## RbPbRhF6 (F-43m)
OFR2 results
volume: 14.4 Å³/atom

## Ba3Nb2ZrO9 (P-3m1)
r2SCAN results
volume: 14.1 Å³/atom

## Hf5Au3 (P4/mmm)
r2SCAN results
volume: 19.9 Å³/atom

## Mn3Se4 (P63/m)
PET-OMat-S (machine-learned potential) results
volume: 22.4 Å³/atom

## AgBSe2 (I-42d)
vdW-DF-C09 results
volume: 19.2 Å³/atom

## InGa4P4Sb (Imm2), +2% isotropic strain within the (001) plane
HSE06 results
volume: 23.3 Å³/atom

## HfVS2Se2 (P-3m1)
r²SCAN+rVV10 results
volume: 21.6 Å³/atom

## ScBN2 (R3m)
PET-OMAD-S (machine-learned potential) results
volume: 9.8 Å³/atom

## GeH2ClI (Pna21)
SevenNet-0+D3(BJ) (machine-learned potential) results
volume: 25.8 Å³/atom

## ZrTaSe4 (P-3m1)
rev-vdW-DF2 results
volume: 23.3 Å³/atom

## Sn2PtSe6 (C2/m), -1% isotropic strain within the (001) plane
r²SCAN+rVV10 results
volume: 24.5 Å³/atom

## Ba3As2O8 (R-3m)
PBEsol results
volume: 15.5 Å³/atom
experiment: volume = 15.63 Å³/atom (diffraction)

## chalcopyrite AgAlTe2, -1.5% isotropic strain within the (100) plane
PBEsol results
volume: 29.5 Å³/atom
experiment: unstrained AgAlTe2 (I-42d): volume = 29.31 Å³/atom (diffraction)

## MgRuCuZn (Pmmm)
r2SCAN results
volume: 13.7 Å³/atom

## Mg2ZnO3 (I4/mmm), -0.5% biaxial strain in the (100) plane
PBEsol results
volume: 9.4 Å³/atom

## MgY2 (I4/mmm), +2.25% isotropic strain within the (100) plane
LDA results
volume: 27.6 Å³/atom